Calculated properties

Task: estimate the HSE06 hybrid DFT result for VMoRh<sub>10</sub> in Imm2, orthorhombic (remark: doubtful: it includes the strain energy of another functional's geometry).
Answer: E<sub>form</sub> -0.2 eV/atom

Task: estimate the HSE06+D3 result for C<sub>12</sub>H<sub>12</sub>N<sub>2</sub>Se<sub>2</sub> in P-1, triclinic.
Answer: calculated E<sub>g</sub> 3.0 eV

Task: estimate the r2SCAN meta-GGA result for La<sub>2</sub>ZrN<sub>2</sub>Se<sub>2</sub> in I4/mmm, tetragonal.
Answer: E<sub>form</sub> -2.1 eV/atom

Q: What does r2SCAN meta-GGA give for famatinite-type Cu<sub>3</sub>SbSe<sub>4</sub> (biaxial ε<sub>∥</sub> = -1.5%, (110) plane)?
A: The unit-cell parameter a is 5.665 angstrom, the cell length c is 11.12 angstrom, the mass density is 5.848 g/cm3, the avg. NN distance r<sub>NN</sub> is 2.412 angstrom, the minimum first-shell coordination distance d<sub>min</sub> of Sb is 2.590 angstrom and the longest center-to-vertex distance in the Sb coordination polyhedron is 2.611 angstrom.
Experiment gives unstrained Cu3SbSe4 (I-42m) a density of 6 g/cm³ (298 K, pycnometric). Experiment gives unstrained Cu3SbSe4 (tetragonal permingeatite, I-42m) a = 5.649, c = 11.243 Å (ceramic, XRD).